When the (110) surface of MgZr2Pt (space group P4mm) (4.7 Å film) is calculated with r2SCAN+SOC, the density of states within about 0.2 eV of the Fermi level is 0.986 states/eV per atom. When Sb substituting for Si (site 2 of 2) in Pt4Ni2GeSi2 (space group Pm) (1 in 8) is calculated with DFT-HSE06, the substitution energy is 1.97 eV. When a neutral Na-on-Ba antisite (site 1 of 2) in Ru2Ba3NaO9 (space group P-3m1, no. 164) (pure-element reservoirs, 30-atom supercell) is calculated with PET-OMat-S (machine-learned potential), the formation energy is 3.78 eV. When a (11-20) slab of PdPtCo3 (space group R3m, no. 160) (thickness t = 7.9 Å) is calculated with DFT-PBEsol, the density of states within about 0.2 eV of the Fermi level is 1.086 states/eV per atom, the spin polarisation near the Fermi level is -69.59 % and the largest spin moment on one atom is 2.075 μB. We ran DFT-HSE06 on the (100) surface of Ti2Ta2Zn (space group Fmmm) (6.9 Å film) and found that its work function is 3.94 eV. When a neutral Cr vacancy in Al6CrTi (space group P4/mmm, no. 123) (simulation box of 32 atoms) is calculated with PBEsol+DMFT, the largest lasting moment of a d shell in the paramagnet is 2.070 μB and the largest instantaneous moment of a d shell is 2.689 μB. When Sn3Ge2SiC2 (space group Pm) is calculated with WC, the density of states within about 0.4 eV of the Fermi level is 0.238 states/eV per atom. We ran DFT-HSE06 on a (101) slab of Cu2BeI4 (space group I-42m, no. 121) (thickness t = 10.5 Å) and found that its ionization energy is 6.24 eV. We ran optB88-vdW on a (010) slab of PdTa2 (space group Fmmm, no. 69) (thickness t = 12.8 Å) and found that its work function is 4.57 eV. We ran DFT (LDA) on the (010) surface of InGa4Al (space group C2/m) (9.6 Å film) (remark: doubtful: it includes the strain energy of another functional's geometry) and found that its surface energy is 0.65 J/m2. We ran DFT-r2SCAN on β-FeB4O7 and found that its lattice constant a is 10.82 Å, its lattice constant b is 6.564 Å and its lattice constant c is 5.182 Å. Measurements on it find a = 10.883 Å (single crystal, single-crystal diffraction, on the paper's own axes). When a neutral Fe vacancy in Fe2Y3Ge7 (space group P2/m, no. 10) (pure-element reservoirs, 24-atom supercell) is calculated with DFT-HSE06 (remark: doubtful: it includes the strain energy of another functional's geometry), the formation energy is -0.60 eV. We ran DFT-HSE06 on a neutral Ta vacancy (8-fold site) in W4Ta3 (space group I4/mmm, no. 139) (simulation box of 35 atoms) and found that its density of states within about 0.4 eV of the Fermi level is 0.569 states/eV per atom. When a neutral Se vacancy (site 5 of 5) in Cd8S2Se5Te (space group Cm, no. 8) (simulation box of 32 atoms) is calculated with HISS, the calculated widest gap near the Fermi level is 1.828 eV and the calculated gap between filled and empty levels is 1.828 eV. When a (11-20) slab of BiSnTi4N2 (space group P-6m2, no. 187) (thickness t = 8.0 Å) is calculated with DFT-HSE06, the density of states within about 0.2 eV of the Fermi level is 0.398 states/eV per atom. We ran DFT-PBEsol on Nb2Mg3O7F (space group Cm, no. 8) (far configuration) and found that its lattice constant a is 11.50 Å, its lattice constant b is 6.187 Å, its lattice constant c is 10.20 Å and its shortest distance between the two F atoms is 5.293 Å. We ran r2SCAN+SOC on a (11-20) slab of CoBaF6 (space group R-3m, no. 166) (thickness t = 3.6 Å) and found that its largest spin moment on one atom is 3.453 μB and its largest orbital moment on one atom, in size is 0.036 μB. We ran DFT-PBEsol on a neutral Ba vacancy in BaNi3Zn2 (space group P6/mmm) (36-atom cell) and found that its density of states within about 0.4 eV of the Fermi level is 0.594 states/eV per atom. We ran DFT-r2SCAN on a (110) slab of Ti2CrTe4 (space group C2/m, no. 12) (thickness t = 7.2 Å) (remark: doubtful) and found that its work function is 4.70 eV. We ran DFT-PBEsol on a (100) slab of La5NS4 (space group I4/mmm, no. 139) (thickness t = 8.1 Å) and found that its surface energy is 0.98 J/m2. When IrMo (space group Pmma, no. 51) is calculated with MS1 (remark: doubtful: it includes the strain energy of another functional's geometry), the formation energy is -0.32 eV/atom. We ran DFT-HSE06 on a (11-20) slab of InCdPS (space group R3m, no. 160) (thickness t = 4.1 Å) and found that its surface energy is 0.43 J/m2. We ran DFT-HSE06 on a 2D slab of tin sesquioxide (space group R-3, no. 148) (2 monolayers) and found that its ionization energy is 5.84 eV. We ran PET-MAD-S 1.6 (machine-learned potential) on a (010) slab of Al8CuRh2 (space group C2/m, no. 12) (thickness t = 20.4 Å) and found that its surface energy is 1.16 J/m2.